Crystal & Symmetry & Case & Method & Average volume per atom [Å³ per atom] & measured \\
\hline
AgCuRh2Zr8 & Pmma, #51 & (2+2) SL & PET-OMAD-S (machine-learned potential) & 19.1 & - \\
rock-salt CaO & Fm-3m, #225 & - & MACE-MPA-0+D3(BJ) (machine-learned potential) & 13.7 & volume = 13.95 Å³/atom (298 K, diffraction) \\
ZnCdAs4 & F222 & 1 + 1 superlattice & PET-MAD-S 1.6+D3(BJ) (machine-learned potential) & 22.8 & - \\
Zr2Hf2C & P4/mmm, #123 & (1+1) SL & BEEF-vdW & 19.4 & - \\
AlScO3 & Pm-3m, #221 & - & DFT (PBEsol) & 9.4 & AlScO3 (Pnma): volume = 9.30 Å³/atom (283 K, diffraction) \\
Au2W3Ta3 & R-3, #148 & (2+2) SL & r2SCAN meta-GGA & 16.9 & - \\
FeHf6Se2 & P-62m, #189 & - & MACE-MPA-0 (machine-learned potential) & 19.0 & - \\
PtGaTa6 & Pm-3, #200 & - & DFT (PBEsol) & 16.9 & - \\
SnPb5Se6 & P4/mmm, #123 & - & HISS & 28.8 & - \\
RuTiZrHfN4 & Pm, #6 & (2+2) SL & PET-MAD-S 1.6 (machine-learned potential) & 10.7 & - \\
TiGeO4 & I41/a, #88 & - & CHGNet 0.3.0+D3(BJ) (machine-learned potential) & 9.8 & - \\
CoPtNiSi3 & R3m & - & DFT (PBEsol) & 13.4 & - \\